First-principles data

ZrMn4Al8 (space group I4/mmm) / DFT (r2SCAN) (remark: doubtful: it includes the strain energy of another functional's geometry) / heat of formation -0.26 eV per atom
ZrVIrSi2 (space group I-4m2) / SevenNet-0 (machine-learned potential) / heat of formation -0.78 eV per atom
TaWMoP3 (space group P-6m2), P-6m2 order with 0% unlike pairs / DFT-PBEsol / heat of formation -0.76 eV per atom
Mn5FeGe2 (space group Amm2) / DFT (r2SCAN) / heat of formation -0.08 eV per atom
ZrMoCN (space group P-3m1) / DFT-PBEsol / heat of formation -0.54 eV per atom
α-BiB3O6 (space group C2) / DFT-PBEsol (remark: doubtful: it includes the strain energy of another functional's geometry) / heat of formation -2.20 eV per atom
CoRuGeSi (space group P21) / DFT-PBE / heat of formation -0.37 eV per atom
copper stannate (space group Pca21) / MACE-MPA-0 (machine-learned potential) / heat of formation -1.24 eV per atom
ScGaAl2O6 (space group Cm) / DFT (r2SCAN) (remark: doubtful: it includes the strain energy of another functional's geometry) / heat of formation -3.01 eV per atom
TiTaCN (space group P4/mmm) / DFT-PBEsol / heat of formation -1.21 eV per atom
Mn2CoPdNi12 (space group I4/mmm) / DFT-PBE (remark: doubtful: it includes the strain energy of another functional's geometry) / heat of formation -0.02 eV per atom
ordered Cd0.5Zn0.5S0.5Se0.5 (space group Pmm2) / DFT-PBEsol / heat of formation -0.66 eV per atom
CrTaC2 (space group R-3m) / rSCAN / heat of formation -0.35 eV per atom
InAl2Sb2As (space group P3m1) / DFT-PBEsol / heat of formation -0.16 eV per atom
L12 Pd3Fe (space group Pm-3m) / PET-OMat-S (machine-learned potential) / heat of formation -0.11 eV per atom; vs experimental value: formation enthalpy = -63.99 kJ/mol (high-temperature direct synthesis calorimetry)
In2Ga2Se3Te (space group P3m1) / DFT (LDA) (remark: doubtful: it includes the strain energy of another functional's geometry) / heat of formation -0.42 eV per atom
rutile hafnium oxide / DFT-PBEsol / heat of formation -3.58 eV per atom; vs experimental value: HfO2 (phase not stated): formation enthalpy = -3.94 eV/atom (298 K)
GeSb2Se2Te2 (space group Imm2) / DFT (r2SCAN) / heat of formation -0.07 eV per atom
CoCu3 (space group Cmmm) / SevenNet-0 (machine-learned potential) / heat of formation 0.11 eV per atom
YGaAl2N4 (space group Pm) / DFT (r2SCAN) / heat of formation -1.24 eV per atom
IrBC (space group P63mc) / DFT-PBEsol (remark: doubtful: it includes the strain energy of another functional's geometry) / heat of formation 0.43 eV per atom
Ta2Nb3CN4 (space group P3m1) / MACE-MPA-0 (machine-learned potential) / heat of formation -0.89 eV per atom
Hf3Sb2S3 (space group P-62m) / MACE-MPA-0 (machine-learned potential) / heat of formation -0.97 eV per atom
Sn2Al5 (space group I4/mmm) / DFT-PBEsol / heat of formation 0.11 eV per atom